Calculations on zircon-type ScVO4 (#141) with HSE06 yield a lattice parameter a of 6.775 angstrom, a unit cell dimension c of 6.098 angstrom, a ρ of 3.794 g/cm^3, a nearest-neighbor distance averaged over all atoms of 1.764 angstrom and an average distance from Sc to its 8 nearest neighbors of 2.247 angstrom. In experiments on it, a = 6.78, c = 6.12 Å (diffraction) and the density is 3600 kg/m³, or 3.6 g/cm³. Calculations on cubic Ba3GeN (#221) with LAK yield a near-Fermi-level density of states (DOS, window half-width ≈ 0.2 eV) of 1.466 states/eV per atom. With HISS, we obtain for tetragonal TaZnGaSi (#119) a compression modulus of 156 GPa. Calculations on wurtzite BeSe with HSE06+D3(BJ) yield a computed direct band gap of 5.046 eV. In the lab, BeSe (zincblende, F-43m) shows a smallest direct gap of 5.5 eV (direct gap at zone centre).